DFT results

crystal, space group, system, experiment, theory, remark, net moment [μB per atom]
NaCl-type erbium phosphide, -, -, -, PBEsol, not the ground state, 1.40
vacancy-ordered double perovskite potassium hexabromoosmate(IV), -, +2% uniaxial strain along [001], -, r²SCAN, -, 0.22
MnZn, Pm-3m, +1% biaxial strain in the (110) plane, -, WC, -, 1.42
erbium monosulfide, #216, -, -, PBE, -, 1.18
LuNi5, #191, -1.2% biaxial strain in the (11-20) plane, -, PBEsol, -, 0.21
Mo3CrN4, #10, -, -, LAK, doubtful, 0.19
CrTi4NbN6, P-3m1, -, -, optB86b-vdW, -, 0.17
YVO3, #74, -2% uniaxial strain along [010], -, PBE, -, 0.40
TiCoNiAl, P4mm, -, -, PBEsol, -, 0.13
Cd2FeO6, -, 2D form, -, vdW-DF-cx, "doubtful: the run may have ended in a false, metastable or unconverged electronic or spin state", 0.23
MnPtGa, P63/mmc, -1.6% biaxial strain in the (0001) plane, "unstrained MnPtGa (Ni2In type, P63/mmc): saturation moment per atom 1.05 μB (powder, magnetometry)", TPSS, -, 1.10
rock-salt chromium mononitride, -, -, -, LDA, not the ground state, 0.61
Fe9Ga2Si, I4/mmm, -, -, vdW-DF-cx, -, 1.47
Li2Fe3TeO8, #186, at 3 GPa, -, PBEsol, -, 0.81
K2NaCrF6, #225, -, -, LAK, -, 0.30
Ge2V2Te5, #156, -, -, HSEsol, -, 0.50
TaVSe5, #6, at 4 GPa, -, PBEsol, -, 0.06
NaFeMnO4, Imma, +0.75% uniaxial strain along [001], -, PBEsol, -, 0.27
Sr2ZrRuO6, #87, +0.8% uniaxial strain along [001], -, PBE, -, 0.20
MgCoGeO4, #74, +1% biaxial strain in the (010) plane, -, r²SCAN, -, 0.00
CoPtPdNi, #65, +1.5% uniaxial strain along [001], -, PBE, -, 0.80
V3Al, Pm-3n, spins alternating (111) planes, -, PBE, -, 0.00
FeCdO4, #74, at 9 GPa, -, WC, -, 0.33
bcc iron, #229, -, "saturation moment per atom 2.21 μB (total moment, spin plus orbital)", PBE, -, 2.29